First-principles data

Q: What does PBE give for monoclinic W2VNb in P2/m (-1.2% uniaxial strain along [010])?
A: The volume is 16 Å³/atom.

Task: estimate the PBEsol result for rhombohedral ordered RuGe0.25Si0.75 in R3.
Answer: volume 13 Å³/atom

Q: What does MACE-MPA-0 (machine-learned potential) give for Hf2TiCrN4 in P2/m?
A: The volume is 10 Å³/atom.

Q: What does PBEsol give for cubic NiCo3Fe4 in Im-3m?
A: The volume is 11 Å³/atom.

Task: estimate the Stillinger-Weber (force field) result for Cd2STe in P3m1.
Answer: volume 29 Å³/atom

Task: estimate the SevenNet-l3i5 (machine-learned potential) result for trigonal GeSi3C3Sn in P3m1 (at 12 GPa).
Answer: volume 13 Å³/atom

Q: What does rigid-ion Morse (force field) give for CaMnO2 in C2/m?
A: The volume is 12 Å³/atom.

Task: estimate the r2SCAN+rVV10 result for cubic InAu in Fm-3m.
Answer: volume 23 Å³/atom

Task: estimate the PBEsol result for CdAgCu in Imma.
Answer: volume 16 Å³/atom

Q: What does LAK give for cubic AgCd in Pm-3m?
A: The volume is 21 Å³/atom.
When it is measured, the volume is 18.46 Å³/atom (diffraction).

Q: What does CHGNet 0.3.0 (machine-learned potential) give for double perovskite WNiSr2O6 in I4/m?
A: The volume is 13 Å³/atom.
Experimentally, it has a volume of 12.22 Å³/atom (diffraction).

Task: estimate the PET-OMat-S (machine-learned potential) result for BaFe2SnO6 in P4/mmm.
Answer: volume 12 Å³/atom

Task: estimate the PBEsol result for Fe2Co3Pd3 in P4mm.
Answer: volume 12 Å³/atom

Task: estimate the PBE result for trigonal SnCdAg2 in P3m1.
Answer: volume 22 Å³/atom

Q: What does PBEsol give for Ba2TiSnO6 in P4/mmm (+1% uniaxial strain along [001])?
A: The volume is 13 Å³/atom.

Q: What does PET-OMAD-S+D3(BJ) (machine-learned potential) give for Ga2TeSe in P63mc?
A: The volume is 25 Å³/atom.

Task: estimate the PET-OMat-S (machine-learned potential) result for monoclinic GeSiSb2O in Cc.
Answer: volume 26 Å³/atom

Task: estimate the LDA result for NiAs-type MoN (-1% uniaxial strain along [1-100]).
Answer: volume 10 Å³/atom
As measured, unstrained MoN (P63mc) has a volume of 10.01 Å³/atom (diffraction).

Q: What does PBE give for tetragonal TlZnScC2 in P-4m2 (at 10 GPa)?
A: The volume is 15 Å³/atom.

Task: estimate the GFN1-xTB (tight binding) result for In2GaAlP4 in R3m (+2.4% uniaxial strain along [11-20]).
Answer: volume 24 Å³/atom

Task: estimate the PBE result for hexagonal SnTa3S6 in P6_3/mcm.
Answer: volume 21 Å³/atom

Task: estimate the PBEsol result for cubic Mg4GeBr4 in P-43m.
Answer: volume 29 Å³/atom

Task: estimate the SevenNet-0 (machine-learned potential) result for Pd5Hg in P3m1 (-1% biaxial strain in the (11-20) plane).
Answer: volume 16 Å³/atom

Task: estimate the MACE-MPA-0 (machine-learned potential) result for cubic SnPtCdLi in F-43m.
Answer: volume 18 Å³/atom